Simulation summary

YbLuMgSi2 [Cmmm, no. 65] by r2SCAN => mean atomic volume 20.9 A^3/atom
B$_2$GeO$_6$Sr [No. 148] by PBE => mean atomic volume 11.2 A^3/atom
NaAuTe4 [P2/c] by r2SCAN+rVV10 => mean atomic volume 32.0 A^3/atom
A15 InNb$_3$ by r2SCAN => mean atomic volume 18.7 A^3/atom [experimental value: volume = 18.64 Å³/atom (diffraction)]
PtF$_4$ (platinum(IV) fluoride) [No. 88], no spin by r2SCAN => mean atomic volume 12.4 A^3/atom [experimental value: PtF4 (Fdd2): volume = 12.71 Å³/atom (293 K, diffraction)]
CuKMn$_3$S$_4$ [No. 67] by PBE => mean atomic volume 23.1 A^3/atom
ZnP$_2$O$_6$ (zinc metaphosphate) [No. 15] by PBE => mean atomic volume 12.1 A^3/atom [experimental value: volume = 11.31 Å³/atom (diffraction)]
HgTi [No. 129] by r2SCAN => mean atomic volume 19.0 A^3/atom [experimental value: HgTi (P4/mmm): volume = 18.29 Å³/atom (diffraction)]
CsMn2P2 [I4/mmm] by r2SCAN+rVV10 => mean atomic volume 23.6 A^3/atom [experimental value: volume = 23.87 Å³/atom (diffraction)]
FeMnO$_4$Y [No. 74] by r2SCAN => mean atomic volume 12.5 A^3/atom
AgFeRa$_2$S$_4$ [No. 11] by r2SCAN+rVV10 => mean atomic volume 26.3 A^3/atom
BaCs$_2$SnTe$_4$ [No. 121] by r2SCAN => mean atomic volume 44.5 A^3/atom
CoSn$_2$ (cobalt distannide) [No. 140] by r2SCAN => mean atomic volume 18.0 A^3/atom [experimental value: volume = 18.42 Å³/atom (diffraction)]
Hg$_2$Y [No. 139] by r2SCAN => mean atomic volume 24.1 A^3/atom [experimental value: Hg2Y (P6/mmm): volume = 23.23 Å³/atom (diffraction)]
C$_2$CaCuO$_6$ [No. 2] by r2SCAN => mean atomic volume 10.8 A^3/atom
Tl2AuNbO4 [C2/m] by r2SCAN+rVV10 => mean atomic volume 22.5 A^3/atom